Simulation summary

Pb₄CrBi₃O₁₃ [R3m]; r²SCAN; total magnetic moment per atom 0.14 μB/atom
hcp Ag [P6₃/mmc], (0001) plane strained biaxially by -2%; LDA; lowest ω_opt(Γ) (< 0 if imaginary) 68.92 1/cm
ZnCd3S4 [Cm], +2% uniaxial strain along [001]; GGA-PBEsol; mean atomic volume 23.3 Å3/atom
ordered Ti₀.₅Zr₀.₅O₂ [P-4m2]; GW (G₀W₀@PBE); calculated direct gap Eg,dir 3.931 eV; vs measured: Ti0.5Zr0.5O2 (alloy, Pbcn): band gap = 3.65 eV (diffuse reflectance at room temperature)
WSSe [Cm], under uniaxial strain of -1.5% in the [010] direction; GLLB-SC; electron band mass 0.51 m0
Cu₂In₂Se₃S [C2], under uniaxial strain of -0.8% in the [010] direction; GGA-PBE; largest Cu–ligand distance in the first coordination shell 2.459 Å
MgSr₂TeO₆ [P4/mmm]; SevenNet-0 (machine-learned potential); mean atomic volume 13.3 Å3/atom
Ba2AlTaO6 [Fm-3m]; GGA-PBEsol (remark: doubtful); orientationally averaged effective hole mass (harmonic average) 1.180 m0
ordered In₀.₂₅Al₀.₇₅P [Pm], under 1.5 GPa pressure; HSE06@PBE; calculated direct gap Eg,dir 2.458 eV
ordered Sn₀.₅Ge₀.₅O₂ [I-4], constrained to the SnSiO₄ lattice; GGA-PBE; electron band mass 0.51 m0
BN [F-43m]; r2SCAN+rVV10; mean atomic volume 5.9 Å3/atom; vs measured: volume = 5.91 Å³/atom (diffraction)
CsKClI [R3m], shear strain of +2.25% between the [1-100] and [0001] directions; GGA-PBE; static dielectric constant κ 6.4
Co₂Ni₂SiGe [P-6m2], under 8 GPa pressure; LDA; density of electronic states g(E) within roughly 0.2 eV on either side of the Fermi level 0.698 states/eV per atom
Fe [Fm-3m]; SCAN (remark: doubtful); maximum spin magnetic moment on a single atom 2.885 μ_B; vs measured: Fe (γ, Fm-3m): ordered moment = 0.7 μB (for Fe, neutron diffraction)
PtIrSi₂ [Pmn2₁], (001) plane strained biaxially by -1%; GGA-PBE; mean atomic volume 14.8 Å3/atom
SrTiO₃ [R3m]; HSE; calculated band gap 3.53 eV; vs measured: SrTiO3 (perovskite): band gap = 3.2 eV (indirect, approximate)